Computed values

HLE16 gives AuAsO4 (I-4) an orientationally averaged effective hole mass (harmonic average) of 3.902 m₀.

HSE gives TiMo4Al3 (I4/mmm) a softest optical mode frequency at q = 0 (negative if unstable) of 93.68 cm⁻¹.

r²SCAN gives Al4Ir5RuMo2 (I4/mmm) (+0.8% uniaxial strain along [100]) a cell length c of 19.79 angstrom, a mass density of 13.61 g cm⁻³, an average distance from each atom to its closest neighbor of 2.588 angstrom, a shortest Al–neighbor distance in the first coordination shell of 2.538 angstrom, a d_max from Al to its first coordination shell of 3.024 angstrom and an average lateral strain of -0.215 %.

GGA-PBEsol gives CrFe2Pd2 (I4/mmm) (remark: doubtful) a total magnetic moment per atom of 0.7 Bohr magnetons per atom.

LAK predicts that VMo (Fd-3m) has a V/N of 15 Å³/atom.

WC gives SnNiAuPd (P3m1) a ΔEf of 0.0 eV atom⁻¹.

MACE-MPA-0 (machine-learned potential) predicts that In2Ga2S5Se (C2) has a Voigt–Reuss–Hill shear modulus of 17.00 GPa, a Young's modulus (Voigt–Reuss–Hill average) of 47.38 GPa, a VRH Poisson's ratio of 0.393, an isotropic aggregate VP of 4.515 km s⁻¹, a polycrystalline transverse sound velocity of 1.894 km s⁻¹ and a θD from the mean sound velocity of 230.0 K.

PET-OMat-S (machine-learned potential) gives CdZnGeO4 (Imma) a softest optical mode frequency at q = 0 (negative if unstable) of 61.73 cm⁻¹.

PET-OMat-S+D3(BJ) (machine-learned potential) predicts that zircon (ZrSiO4) (-1% biaxial strain in the (110) plane) has a directionally averaged lattice thermal conductivity κL at 300 K of 20.50 W/mK, a κL (⊥ c, 300 K) of 18.85 W/mK, a lattice thermal conductivity parallel to c (300 K) of 23.81 W/mK and a directionally averaged lattice thermal conductivity at 300 K without isotope scattering of 20.93 W/mK. In experiments on unstrained ZrSiO4 (zircon, I41/amd), the thermal conductivity is 6.1 W/(m K) (ceramic), the thermal conductivity is 0.0401 W/(cm K) (single crystal, in the basal plane, 318.7 K, natural crystal with some impurity) and the thermal conductivity is 4.05 W/(m K) (single crystal, along c, 311 K, natural mineral, high vacuum apparatus).

GGA-PBEsol gives Pb3Mg2S5 (R-3m) a calculated lowest direct band-gap energy E_dir of 0.736 eV.

mBJ predicts that InScY2N4 (Cmmm) has an orientationally averaged effective hole mass (harmonic average) of 0.492 m₀.

r²SCAN predicts that Sn6AuNi5 (R-3) (-2.25% biaxial strain in the (0001) plane) has an electronic density of states near the Fermi level (within about 0.4 eV) of 0.451 states/eV per atom, an elastic strain energy of 10.44 meV per atom and an average in-plane stress (tensile positive) of -4.051 GPa.

MGGAC gives CdTlSbCl6 (P312) an orientationally averaged effective hole mass (harmonic average) of 1.537 m₀.

optB88-vdW predicts that Al2CdW (I4/mmm) has a V/N of 17 Å³/atom.

r²SCAN predicts that Mg3BN3 (P4/mmm) (at 10 GPa) has a bulk modulus B of 165 GPa.

HSE predicts that PtBa2H4 (I4/mmm) has a V/N of 17 Å³/atom.

GGA-PBEsol gives Rb2H2S (I4/mmm) (remark: doubtful) an orientationally averaged effective hole mass (harmonic average) of 2.251 m₀.

PET-MAD-S 1.6 (machine-learned potential) gives Al7AgY2 (P-4m2) a ΔEf of -0.3 eV atom⁻¹.

GGA-PBEsol gives Ir4CaSrGe4 (Cmmm) (+1.5% biaxial strain in the (001) plane) (remark: without LO-TO splitting) a highest phonon wavenumber at q = 0 (without LO–TO splitting) of 255 cm⁻¹.

GGA-PBEsol gives ordered Ge0.5Si0.5S2 (I-4) a V/N of 23 Å³/atom.

HSE gives Ba3SiO (Imma) a calculated bandgap of 0.4 eV. In experiments on Ba3SiO (orthorhombic inverse perovskite, Pnma), the band gap is 0.62 eV (ceramic, 300 K, diffuse reflectance).

HSE gives ZnPb3STe2Se (Pm) (+1.2% uniaxial strain along [001]) a calculated bandgap of 1.2 eV.

GGA-PBEsol predicts that V2TaN (C2/m) (remark: without LO-TO splitting) has a highest phonon wavenumber at q = 0 (without LO–TO splitting) of 724 cm⁻¹.

GGA-PBEsol gives Ba2SbAsO6 (Fm-3m) a CBM effective mass of 0.25 m₀.